Calculated properties

* IrPt (R-3m, #166), +3% biaxial strain parallel to (10-10): DFT-PBEsol (remark: without LO-TO splitting) highest-frequency Γ mode without LO–TO splitting 175 cm^-1
* ErYHgCd (F-43m, #216): PET-OMat-S (machine-learned potential) formation energy -0.4 eV atom⁻¹
* ZrSnSe$_{4}$ (Cmmm, #65): DFT-PBEsol volume 27 Å³/atom
* GaNi3 (Pm-3m): DFT-r2SCAN electronic DOS in a window of about ±0.2 eV centered on the Fermi energy 0.595 states/eV per atom, average Fermi velocity 3.083 10⁵ m/s, spin polarization near the Fermi level -61.53 %, maximum site-projected spin moment 0.352 μ_B
* Pt$_{3}$CoAl$_{4}$ (R3, #146): DFT-PBEsol electronic DOS in a window of about ±0.2 eV centered on the Fermi energy 0.586 states/eV per atom
* B$_{2}$AsSb (P3m1, #156), -0.8% biaxial strain parallel to (0001): PET-OMAD-S (machine-learned potential) strain energy E$_{s}$ 1.701 meV per atom, average in-plane stress (tensile positive) -2.170 GPa
* cubic Pt$_{3}$Al, uniaxial strain ∥ [110]: -1.5%: EAM (force field) volume 15 Å³/atom
* MgCuPI (P4/mmm, #123): DFT-r2SCAN electronic DOS in a window of about ±0.2 eV centered on the Fermi energy 0.592 states/eV per atom
* MgZnO$_{2}$ (R3m, #160): GW (G₀W₀@PBE) computed smallest valence-to-conduction band gap at the same k-point 3.267 eV; vs observed: MgZnO2 (alloy, P63mc): band gap = 4.5 eV (film)
* V$_{2}$CN (P4/mmm, #123), -2.4% biaxial strain parallel to (110): DFT-PBE (remark: without LO-TO splitting) highest-frequency Γ mode without LO–TO splitting 664 cm^-1
* Sn$_{4}$Se$_{5}$S$_{3}$ (Cm, #8), uniaxial strain ∥ [001]: +3%: PBE+D3(BJ) harmonic mean of the directional hole effective masses 0.837 m_0, strain energy E$_{s}$ 1.631 meV per atom, uniaxial stress (+ tensile, − compressive) 0.674 GPa
* NdOCl (Cmme, #67), uniaxial strain ∥ [100]: +1%: DFT-PBE cell length a 5.718 Å, b lattice parameter 5.694 Å, lattice parameter c 6.886 Å, density 5.798 g/cm^3, average nearest-neighbor distance ⟨d$_{NN}$⟩ 2.611 Å, shortest O nearest-neighbour distance 2.342 Å